- Si3CGe2 in No. 8: PET-MAD-S 1.6 (machine-learned potential) V/N 17.1 Å3/atom
- Y3CF5 in No. 189: PET-MAD-S 1.6 (machine-learned potential) V/N 14.4 Å3/atom
- wurtzite LiBr in P63mc: GW (G₀W₀@PBEsol) computed Eg 7.48 eV; vs expt.: LiBr (Fm-3m): band gap 7.6 eV
- BAl3N4 in No. 8: PBE0 computed Eg 5.62 eV
- ZnGeN2 in P-6m2, at 1 GPa: PW91 density of electronic states g(E) within roughly 0.2 eV on either side of the Fermi level 0.384 states/eV per atom
- AlGa2As3 in No. 119: HSE06@PBE computed Eg 1.63 eV
- InScSi2O7 in C2: SevenNet-l3i5 (machine-learned potential) compression modulus 153 GPa
- Ti2CN in No. 25, biaxially strained by -1.2% in the (100) plane: DFT-r2SCAN computed Eg 0.00 eV
- AlInCu3O6 in No. 160: SevenNet-l3i5 (machine-learned potential) compression modulus 150 GPa
- ordered In0.5Ga0.5AlO3 in No. 8, +1% biaxial strain in (001), no Poisson relaxation: DFT (LDA) mh* (harmonic average over directions) 0.994 m_e, avg. in-plane stress (+ = tension) 2.896 GPa
- BiSbTe3, two-dimensional (2D) nanosheet, in-plane strain: +1.5%, biaxial: rSCAN mh* (harmonic average over directions) 0.630 m_e
- ordered Hf0.375Ti0.625Si in No. 25, under 20 GPa pressure: DFT-r2SCAN V/N 13.8 Å3/atom
- VSn3S8 in P2/m, -1.5% uniaxial strain along [100]: PBE+D3(BJ) lattice constant a 6.208 Å, unit-cell parameter b 3.579 Å, c 11.32 Å, mass density 4.380 g/cm3, ⟨dNN⟩ 2.487 Å, minimum first-shell coordination distance d_min of S 2.353 Å
- TlCl in Pm-3m: DFT-PBEsol (remark: without LO-TO splitting) highest-frequency Γ mode without LO–TO splitting 53 cm⁻¹; vs expt.: zone-centre TO phonon 63 cm⁻¹ (infrared reflectivity oscillator fit)
- Sn3TiS7Se in No. 156: PBE+D3(BJ) E_form -0.69 eV/atom
- CdPb3SeTe3 in No. 38: DFT-PBEsol mh* (harmonic average over directions) 0.092 m_e